r2SCAN meta-GGA gives TlLiHgTe2 (space group I-4m2) a volume of 30.4 Å^3/atom.
DFT (PBEsol) predicts that Mg2Si (space group Pnma) (+1.6% uniaxial strain along [001]) has a volume of 19.5 Å^3/atom. As measured, unstrained Mg2Si (Fm-3m) has a volume of 21.22 Å³/atom (diffraction).
PET-MAD-S 1.6 (machine-learned potential) gives RhSn (space group Pm-3m) a volume of 16.9 Å^3/atom. When RhSn (P213) is measured, the volume is 16.90 Å³/atom (diffraction).
SOGGA predicts that Pb7SnS8 (space group Fm-3m) has a volume of 25.1 Å^3/atom.
DFT (PBEsol) predicts that Y2Ni4AlGe3 (space group P-4m2) (+1.5% uniaxial strain along [100]) has a volume of 15.6 Å^3/atom.
r2SCAN meta-GGA predicts that AgCu3Se2 (space group C2/m) has a volume of 17.5 Å^3/atom.
HSE12 gives TiAg8 (space group I4/mmm) (remark: doubtful) a volume of 17.8 Å^3/atom.
PET-OMat-S (machine-learned potential) predicts that Fe3PtCo4 (space group P4/mmm) has a volume of 12.0 Å^3/atom.
r2SCAN+rVV10 predicts that V2MoS2Se4 (space group P3m1) has a volume of 20.3 Å^3/atom.
PET-MAD-S 1.6 (machine-learned potential) gives Sc4IrAg2Zn (space group R-3m) a volume of 18.7 Å^3/atom.
PBEsol+U predicts that paraelectric LiNbO3 (space group R-3c) has a volume of 10.6 Å^3/atom. Measurements on it find a volume of 10.29 Å³/atom (diffraction).
PBEsol+D3 predicts that Sr2Au2PAs (space group P-6m2) (+2.4% uniaxial strain parallel to [11-20]) has a volume of 23.1 Å^3/atom.
SevenNet-0 (machine-learned potential) gives Mn2NiIn3 (space group P4/mmm) a volume of 17.3 Å^3/atom.
SevenNet-l3i5 (machine-learned potential) gives MnRhPt6 (space group I4/mmm) a volume of 15.3 Å^3/atom.
DFT (PBEsol) predicts that CrCoPt2 (space group P4/mmm) (biaxially strained by +3% in the (001) plane) (remark: doubtful) has a volume of 13.6 Å^3/atom. In experiments on unstrained CrCoPt2 (P4/mmm), the volume is 13.66 Å³/atom (diffraction).
DFT (PBEsol) predicts that Sn2Si4C3Ge3 (space group Pmm2) has a volume of 17.1 Å^3/atom.
PET-MAD-S 1.6 (machine-learned potential) gives InSb a volume of 35.0 Å^3/atom. In the lab, it shows a volume of 33.85 Å³/atom (diffraction).
MACE-MPA-0 (machine-learned potential) gives Pb2SnSTeSe (space group Cm) a volume of 30.4 Å^3/atom.
rVV10 predicts that C9H7As3 (space group P-1) (under an applied pressure of 1 GPa) has a volume of 12.5 Å^3/atom.
r2SCAN meta-GGA gives SnSbSe2 (space group P21/m) a volume of 29.2 Å^3/atom.
r2SCAN meta-GGA gives CuCo5 (space group Cmmm) (+1.5% biaxial strain in the (100) plane) a volume of 11.1 Å^3/atom.
DFT (PBEsol) gives Li3NpS4 (space group Fmmm) a volume of 17.8 Å^3/atom.
rev-vdW-DF2 predicts that IrO2 (space group R-3m) has a volume of 12.0 Å^3/atom. In the lab, IrO2 (P42/mnm) shows a volume of 10.68 Å³/atom (diffraction).
DFT (PBEsol) predicts that CdSnBe2Te4 (space group C2) has a volume of 27.6 Å^3/atom.
HSE06 hybrid DFT gives Hf4Ru5In (space group P4/mmm) a volume of 16.7 Å^3/atom.
HSE06 hybrid DFT gives Y5FeAg4 (space group P4/mmm) (remark: doubtful) a volume of 24.0 Å^3/atom.
PET-OMat-S (machine-learned potential) predicts that CrRu3 (space group Pm-3m) (+0.8% uniaxial strain parallel to [001]) has a volume of 13.4 Å^3/atom.
PET-OMat-S (machine-learned potential) predicts that BaScAgSe3 (space group P21/m) (+1.6% biaxial strain in the (001) plane) has a volume of 27.0 Å^3/atom.
DFT (PBEsol) gives MoCoGe (space group Pnma) (at 6 GPa) a volume of 12.8 Å^3/atom.
PET-MAD-S 1.6 (machine-learned potential) gives Ca2LaInSi (space group I4mm) (-1% biaxial strain in the (001) plane) a volume of 28.4 Å^3/atom.
HSE06 hybrid DFT gives CaSnC2O6 (space group R-3) (biaxially strained by +1.5% in the (0001) plane) a volume of 13.4 Å^3/atom.
HSE06+D3 predicts that ZrS2I2 (space group P-1) has a volume of 31.8 Å^3/atom.